First-principles data

Crystal, Space group, System, Functional, Result, measured
Ta3S2, P2/c, -, r2SCAN, modulus of volume elasticity 114 GPa; modulus of rigidity 67 GPa; tensile modulus 168 GPa, -
RuAcSi, P4/nmm, -, r2SCAN, enthalpy of formation -0.77 eV atom⁻¹, -
tin diselenide (SnSe₂), P3̄c1, -, r²SCAN+rVV10, net spin moment 0.00 μ_B/atom, -
SnRbTeCl, Pmm2, -, HSE06, enthalpy of formation -1.13 eV atom⁻¹, -
barium zincate (BaZnO₂), Pnma, -, r2SCAN, volume 15.8 Å^3/atom, BaZnO2 (P3121): volume 17.00 Å³/atom (diffraction)
RhTeCl, Pmmn, -, vdW-DF-cx, enthalpy of formation -0.53 eV atom⁻¹, -
GaNiLaGe₂, I4mm, (100) face, RPBE, "RPBE activation energy for H₂ dissociation from the gas phase 0.26 eV; final-state energy EFS for H₂ dissociation (adjacent fragments, RPBE) -0.09 eV", -
Pd₂CaSb, Fm3̄m, -, r2SCAN, net spin moment 0.00 μ_B/atom, -
MgCa₂Ge₂, P4/mbm, -, r2SCAN, net spin moment 0.09 μ_B/atom, -
BiCdO2Br, P21/m, -, HSE06, calculated band gap 3.66 eV, "BiCdO2Br (alloy, I4/mmm): band gap 2.76 eV (nanostructure, diffuse reflectance)"
RuPtAl2, P4/mmm, -, r2SCAN, net spin moment 0.00 μ_B/atom, -
AcPdBiSb, P4/nmm, species: O2, r2SCAN, energy release (−ΔE) on reactive uptake of O₂ 9.05 eV per molecule; O₂ uptake by weight in the first reaction step 1.2 %, -